Simulation summary

NaO3 (space group P21), at 20 GPa; HISS (remark: doubtful: the cell's symmetry or starting geometry may have kept it from a lower structure); average volume per atom 9.0 Å³ per atom [measured: NaO3 (Imm2) at ambient pressure: volume 13.33 Å³/atom (diffraction)]
cubic Cr4MnCaSe8 (space group #216), +1% [111] uniaxial strain; DFT (r2SCAN); magnetic moment 1.21 Bohr magnetons per atom
orthorhombic GaAuZr2 (space group #25); r2SCAN+rVV10 (remark: doubtful: it includes the strain energy of another functional's geometry); heat of formation -0.55 eV/atom
tetragonal ZnAu (space group #129), keeping the AuAl lattice; DFT (r2SCAN); mean NN distance 2.583 Å; mean Zn-site bond distance (CN = 10) 2.804 Å